DFT results

Calculations on Ni17CuSn4Se4 (space group P4mm) with r2SCAN yield a ρ of 8.70 g/cm^3, an energy relative to the most stable decomposition products of 28 meV atom⁻¹, an energy of cohesion of 4.27 eV atom⁻¹ and a DOS at the Fermi level of 0.44 per eV per atom.

Calculations on VNiIr (space group Ama2) with a learned potential, on a structure that the potential relaxed and DFT didn't yield an equilibrium volume V_0 from ML force field relaxation only (no DFT relaxation) of 12.60 A^3/atom, a MLIP formation energy (MLIP-relaxed structure, no DFT relaxation) of -0.342 eV atom⁻¹ and a machine-learned force field energy above the hull of competing phases (MLFF-optimised geometry, not optimised by DFT) of 66 meV atom⁻¹.

Calculations on Th3Os2Ir2Si4 (space group Immm) with r2SCAN yield a ρ of 12.36 g/cm^3, an energy of cohesion of 7.08 eV atom⁻¹ and a DOS at the Fermi level of 0.538 per eV per atom.

With an estimate of Ce³⁺'s light (PBEsol ΔSCF and a learned potential's force constants, scaled to measurement), we obtain for Li2SrCaAl6N8 (space group P42/m) an estimated Ce³⁺ 5d→4f emission energy of 2.03 eV.

Calculations on Sr10Ce2Cu3O6N6 (space group Immm) with r2SCAN yield an energy relative to the most stable decomposition products of 73 meV atom⁻¹, an energy of cohesion of 4.87 eV atom⁻¹ and a DOS at the Fermi level of 0.19 per eV per atom.

Calculations on CdZnIn4Se4S4 (space group P-4) with HSE06 yield a calculated E_g^dir of 2.18 eV.

With r2SCAN, we obtain for the (12-32) surface of Ti7C6 (space group R-3) a γ_surf of 2.0 J m-2.

With r2SCAN+rVV10, we obtain for cinnabar-type HgSe a ρ of 8.89 g/cm^3, an energy relative to the most stable decomposition products of -157 meV atom⁻¹ and an energy of cohesion of 1.98 eV atom⁻¹. Experimentally, HgSe (F-43m) has a cohesive energy of 1.82 eV per atom (298 K). Experimentally, HgSe (cubic, F-43m) has a density of 8.21 g/cm³ (298 K).

With r2SCAN, we obtain for La2NF (space group R-3m) an enthalpy of formation of -2.3 eV atom⁻¹.

Calculations on Pd6GaO8 (space group Fm-3m) with r2SCAN yield an enthalpy of formation of -0.8 eV atom⁻¹.

With HSE06, we obtain for KMgP (space group P4/nmm) a calculated E_g^dir of 2.54 eV, a ρ of 2.09 g/cm^3 and an energy relative to the most stable decomposition products of -164 meV atom⁻¹.

With r2SCAN, we obtain for a (100)-oriented FeCo2Zn surface (space group Fm-3m) a γ_surf of 2.2 J m-2.

Calculations on RhAg12Au7Zn8 (space group R3m) with r2SCAN yield an enthalpy of formation of -0.1 eV atom⁻¹.

With r2SCAN, we obtain for BeAl2SiAs4 (space group Pc) a magnetization M of 0.0 μB per atom.

Calculations on neutral Va_O in NbO(AsO4) (space group P4/n) (in the oxygen-rich limit) with r2SCAN yield a formation energy of 2.5 eV.

With r2SCANh, we obtain for InVO4 (space group Cmcm) a magnetization M of 0.0 μB per atom.